{"compound": "monoclinic Bi2TeSe2", "space_group": "C2/m, #12", "method": "PET-OMat-S+D3(BJ) (machine-learned potential)", "frequency of the highest optical mode at Γ in the computed cell [cm⁻¹]": 163.2, "ΔH_mix relative to Bi2Te3 (R-3m) and Bi2Se3 (R-3m) [meV atom⁻¹]": -9.852}
{"compound": "tetragonal Y2ScRh3", "space_group": "P4/mmm, #123", "method": "GGA-PBEsol", "remark": "without LO-TO splitting", "highest optical phonon frequency at Γ [cm⁻¹]": 268}
{"compound": "rhombohedral YAlH6", "space_group": "R-3m, #166", "method": "GAM", "density of states N(E) averaged over approximately EF ± 0.2 eV [states/eV per atom]": 0.026}
{"compound": "cubic KLi2P", "space_group": "Fm-3m, #225", "method": "GGA-PBEsol", "average volume per atom [Å³ per atom]": 17.9}
{"compound": "cubic TiAgNiAl", "space_group": "F-43m, #216", "system": "same cell size and shape as TiRhNiAl", "method": "r2SCAN+rVV10", "magnetization M [μ_B/atom]": 0.00}
{"compound": "rhombohedral Cu3VS3Te", "space_group": "R3m, #160", "method": "GGA-PBEsol", "frequency of the lowest Γ-point optical mode (negative values denote imaginary frequencies) [cm⁻¹]": 81.26}
{"compound": "monoclinic Ba2MgIn3", "space_group": "Cm, #8", "system": "under an applied pressure of 2 GPa", "method": "r²SCAN", "maximum distance from Ba to its first-shell neighbors [angstrom]": 4.375, "ΔV/V [%]": -5.538}
{"compound": "monoclinic Sc6BiAs2Se3", "space_group": "C2/m, #12", "method": "BEEF-vdW", "density of states N(E) averaged over approximately EF ± 0.4 eV [states/eV per atom]": 0.509}
{"compound": "orthorhombic Nb3CN2", "space_group": "Amm2, #38", "method": "GGA-PBEsol", "density of states N(E) averaged over approximately EF ± 0.2 eV [states/eV per atom]": 0.260, "arithmetic mean of the Voigt and Reuss shear moduli [GPa]": 161.6, "polycrystalline Young's modulus (Hill) [GPa]": 409.2, "isotropically averaged Drude plasma energy [eV]": 3.498, "direction-averaged ρλ [10⁻¹⁶ Ω m²]": 19.85, "Poisson's ratio (Voigt–Reuss–Hill average)": 0.266}
{"compound": "triclinic AuAsS2", "space_group": "P-1, #2", "method": "GGA-PBEsol", "ΔEf [eV atom⁻¹]": -0.04}
{"compound": "CSi3", "space_group": "Cmcm", "method": "MS2", "density of states N(E) averaged over approximately EF ± 0.2 eV [states/eV per atom]": 0.062}
{"compound": "tetragonal Cs2Na2SeTe", "space_group": "P4mm, #99", "method": "vdW-DF", "calculated min. direct gap [eV]": 2.029}
{"compound": "tetragonal CsInS2", "space_group": "I-4m2, #119", "method": "PET-OMAD-S (machine-learned potential)", "frequency of the lowest Γ-point optical mode (negative values denote imaginary frequencies) [cm⁻¹]": 58.84, "average κL at 300 K [W/mK]": 2.188, "κ_lat ⊥ c at 300 K [W/mK]": 2.633, "lattice thermal conductivity in the c direction at 300 K [W/mK]": 1.300, "average lattice thermal conductivity of the isotopically pure crystal at 300 K [W/mK]": 2.197}
{"compound": "Ni2In-type CaH2", "space_group": "P63/mmc, #194", "system": "relaxed from Cmcm", "method": "SCAN+rVV10", "ΔEf [eV atom⁻¹]": -0.64, "observed": "CaH2 (Pnma): formation enthalpy = -189 kJ/mol (298.15 K)"}
{"compound": "tetragonal Au3AgCu2", "space_group": "P4/mmm, #123", "system": "same cell size and shape as Pd3AgCu2", "method": "r²SCAN", "basal-plane ρe-ph at 300 K [micro-ohm cm]": 2.070, "phonon resistivity ρph parallel to c at T = 300 K [micro-ohm cm]": 2.639, "electron-phonon coupling parameter": 0.162, "electron mean free path (EMFP) at 300 K [nm]": 38.59}
{"compound": "Ti2Rh4Ni2B", "space_group": "I4/mmm", "method": "r2SCAN+rVV10", "calculated band gap Eg [eV]": 0.00}
{"compound": "tetragonal Mg2SnGeN4", "space_group": "I-4, #82", "method": "r²SCAN", "ΔEf [eV atom⁻¹]": -0.58}
{"compound": "tetragonal Mg3Y2Sc", "space_group": "P4/mmm, #123", "method": "DFT-LDA", "average volume per atom [Å³ per atom]": 24.2}
{"compound": "PtCoO2", "space_group": "R-3m", "system": "+3% biaxial strain in the (10-10) plane, other dimensions held", "method": "GGA-PBEsol", "remark": "without LO-TO splitting", "highest optical phonon frequency at Γ [cm⁻¹]": 627, "observed": "unstrained PtCoO2 (delafossite, R-3m): highest zone-centre phonon = 728 cm⁻¹ (A1g, highest of Raman-active modes only, Raman scattering)"}
{"compound": "rhombohedral NaCeS2", "space_group": "R-3m, #166", "method": "HSE", "magnetization M [μ_B/atom]": 0.25}
{"compound": "InAl3N2Sb2", "space_group": "R3m", "method": "r²SCAN", "remark": "without LO-TO splitting", "highest optical phonon frequency at Γ [cm⁻¹]": 712}
{"compound": "monoclinic Sn2S5", "space_group": "C2/m, #12", "method": "GGA-PBEsol", "frequency of the lowest Γ-point optical mode (negative values denote imaginary frequencies) [cm⁻¹]": -223.9}
{"compound": "orthorhombic WTa2Mo3", "space_group": "Cmm2, #35", "method": "r²SCAN", "electron-phonon coupling parameter": 0.279, "electron mean free path (EMFP) at 300 K [nm]": 14.36}
{"compound": "MgGeO3", "space_group": "R32", "system": "on the lattice of MgSiO3", "method": "PET-OMat-S (machine-learned potential)", "remark": "without LO-TO splitting", "highest optical phonon frequency at Γ [cm⁻¹]": 762, "observed": "unstrained MgGeO3 (R-3): highest zone-centre phonon = 719 cm⁻¹ (powder, 293 K, Raman spectroscopy)"}
{"compound": "orthorhombic Cs2TlPO4", "space_group": "Imm2, #44", "method": "evGW@r2SCAN", "calculated min. direct gap [eV]": 6.481}
{"compound": "monoclinic SnGe3STe3", "space_group": "Pm, #6", "method": "GGA-PBEsol", "frequency of the lowest Γ-point optical mode (negative values denote imaginary frequencies) [cm⁻¹]": 46.57}
{"compound": "L10 NiFe", "space_group": "P4/mmm", "system": "+3.6% shear strain between [001] and [100]", "method": "EAM (force field)", "remark": "without LO-TO splitting", "highest optical phonon frequency at Γ [cm⁻¹]": 303}
{"compound": "trigonal PbGe6Si", "space_group": "P3m1, #156", "method": "PET-MAD-S 1.6 (machine-learned potential)", "remark": "without LO-TO splitting", "highest optical phonon frequency at Γ [cm⁻¹]": 364}
{"compound": "monoclinic LiAlS2O8", "space_group": "C2/m, #12", "method": "MS-PBEl", "remark": "doubtful: it relaxed to a cell whose proportions differ from the given one's by over 8%", "orientationally averaged effective hole mass (harmonic average) [m₀]": 2.354}
{"compound": "rhombohedral MgAcSnBr", "space_group": "R-3m, #166", "method": "SevenNet-0+D3(BJ) (machine-learned potential)", "remark": "without LO-TO splitting", "highest optical phonon frequency at Γ [cm⁻¹]": 207}
{"compound": "Ta3NbSb4O4", "space_group": "P1", "method": "WC", "density of states N(E) averaged over approximately EF ± 0.4 eV [states/eV per atom]": 0.413}
{"compound": "trigonal PbTiTeO6", "space_group": "P312, #149", "method": "r²SCAN", "ε(0)": 27.0}